Calculated properties

r2SCAN gives tetragonal MgAg2TiSe4 (I-4) a theoretical smallest direct gap of 1.691 eV.

HSE06 predicts that monoclinic RbKBi2O4 (1 0 0) (C2) (9.8 Å thick) has a theoretical smallest direct gap of 3.204 eV.

r2SCAN predicts that cubic ThNiPb (1 1 0) (F-43m) (9.3 Å thick) has a theoretical smallest direct gap of 0.274 eV.

HSE03 gives a sheet of monoclinic Hf2ZrSnS8 (Pm) (2L) a theoretical smallest direct gap of 2.036 eV.

rev-vdW-DF2+U gives orthorhombic BeZnS2 (1 0 0) (Pmn21) (10.8 Å thick) a theoretical smallest direct gap of 3.250 eV.

MS-PBEl predicts that a sheet of rhombohedral Sn3S4Se2 (R3) (1 ML) has a theoretical smallest direct gap of 1.878 eV.

Measurements on Ta2O5 (Amm2) find a band gap of 4.0 eV (powder, diffuse reflectance). HSE06 predicts that B-tantalum pentoxide has a theoretical smallest direct gap of 4.840 eV.

rVV10 gives a sheet of HfSSe (C2/m) (3 layers) a theoretical smallest direct gap of 0.749 eV.